Calculated properties

compound & space group & case & functional & remark & result & lab value \\
\hline
ZrTi$_4$N$_5$ & R$\bar{3}$m, No. 166 & (0001) plane strained biaxially by +0.8% & LDA & - & length of lattice vector a 3.027 Å; unit-cell parameter c 36.59 Å; ρ$_{calc}$ 6.052 g/cc; avg. NN distance r$_{NN}$ 2.118 Å; shortest Ti nearest-neighbour distance 2.102 Å; distance from Ti to its farthest first-shell neighbor 2.113 Å & - \\
Ni$_5$Ge$_3$ & C2/c, No. 15 & (100) plane strained biaxially by -1% & PBE & - & electronic DOS in a window of about ±0.4 eV centered on the Fermi energy 0.568 states/eV per atom; strain energy 1.726 meV per atom; mean in-plane stress σ$_∥$ (positive = tensile) -2.293 GPa & - \\
InGaAlP$_3$ & Cm, No. 8 & uniaxial [010] strain of -4.5%, laterally clamped & GW (G0W0 from PBE) & - & calculated E$_{gap}$ 1.73 eV & - \\
Co$_2$ZnAs & Fm$\bar{3}$m, No. 225 & - & PBE & - & calculated E$_{gap}$ 0.00 eV & - \\
Mn$_3$Bi$_4$O$_6$F$_6$ & I$\bar{4}$3m, No. 217 & - & r²SCAN & - & largest atomic spin magnetic moment 4.570 μ_B & - \\
Sc$_3$InN$_4$ & C2/c, No. 15 & - & PBEsol & - & volume 11.5 Å3/atom & - \\
MgCdSSe & P3m1, No. 156 & (10$\bar{1}$0) plane strained biaxially by -1.2% & HSE06@PBE & - & calculated E$_{gap}$ 2.19 eV & - \\
γ-InSe & R3m & +1% biaxial strain in the (0001) plane & PET-MAD-S 1.6+D3(BJ) (machine-learned potential) & - & volume 29.6 Å3/atom & - \\
SiSn & F-43m & - & PBEsol & - & electron band mass 0.13 m_e & - \\
GaAl$_3$N$_4$ & Pm, No. 6 & - & PBEsol & - & electron band mass 0.27 m_e & - \\
Sn$_3$GeO$_8$ & C2/m, No. 12 & ε_[100] = -3%, uniaxial & MACE-MPA-0 (machine-learned potential) & - & volume 11.7 Å3/atom & - \\
α-quartz GeO$_2$ & - & - & PBE+D3(BJ) & - & calculated E$_{gap}$ 3.26 eV & band gap = 6.6 eV (hexagonal, quartz type) \\
cubic CaZrO3 & Pm-3m & at 2.5 GPa & PBEsol & doubtful & ρ$_{calc}$ 4.381 g/cc & CaZrO3 (perovskite type, Pnma) at ambient pressure: density = 4.621 g/cm³ (X-ray cell volume) \\
Zn$_2$GaAl$_3$O$_8$ & Cm, No. 8 & - & PBEsol & - & shortest Zn nearest-neighbour distance 1.944 Å; distance from Zn to its farthest first-shell neighbor 1.954 Å & - \\
berlinite (AlPO4) & P3121 & - & PBE0@PBE & - & calculated E$_{gap}$ 8.39 eV & AlPO4 (phase not stated): optical gap = 8.1 eV \\
RhO$_2$ & P4$_2$/mnm, No. 136 & - & PBEsol & - & volume 10.2 Å3/atom & - \\
InAl$_2$BN$_4$ & Pm, No. 6 & lattice fixed to that of GaAl$_2$BN$_4$ & PBE & - & electron band mass 0.35 m_e & - \\
BaEuSi$_4$ & P$\bar{3}$m1, No. 164 & - & LDA (VWN) & - & electronic DOS in a window of about ±0.2 eV centered on the Fermi energy 0.533 states/eV per atom; spin polarization P close to the Fermi level 36.82 %; largest atomic spin magnetic moment 6.661 μ_B & - \\
TaNbW$_2$Se$_8$ & Pmm2, No. 25 & - & PBE+D3(BJ) & - & volume 20.5 Å3/atom & - \\
cubic KNbO$_3$ & - & - & MACE-MPA-0 (machine-learned potential) & - & E$_f$ -2.59 eV/atom & KNbO3 (orthorhombic perovskite, Amm2): formation enthalpy = -1336 kJ/mol (powder, 298 K, oxide melt solution calorimetry with thermochemical cycle) \\
FeCoB$_2$ & Pmn2$_1$, No. 31 & ε_[010] = -3%, uniaxial & PBEsol & - & total magnetic moment per atom 0.25 μ_B/atom & - \\
Hg2SSe & P3m1 & +2.4% biaxial strain in the (0001) plane & PBE+D3(BJ) & - & volume 28.7 Å3/atom & - \\
LiBiS$_2$ & Amm2, No. 38 & - & PBEsol & - & ρ$_{calc}$ 5.288 g/cc; avg. NN distance r$_{NN}$ 2.583 Å; length of lattice vector a 3.911 Å; unit-cell parameter b 3.600 Å; unit-cell parameter c 12.49 Å; mean Li-site bond distance (CN = 5) 2.687 Å & - \\
TiWAl$_4$ & Amm2, No. 38 & - & r²SCAN & doubtful: it includes the strain energy of another functional's geometry & E$_f$ -0.26 eV/atom & - \\